Measurements on InAs (F-43m) find a bulk modulus of 58 GPa (cubic). According to PBE, zinc-blende InAs in F-43m has a bulk modulus of 48 GPa.

Experiment gives unstrained FeS (P-62c) a bulk modulus of 82 GPa (300 K, compression data). According to r²SCAN+rVV10, mackinawite (ferrous sulfide) (using the FeSe cell parameters) (remark: doubtful) has a bulk modulus of 25 GPa.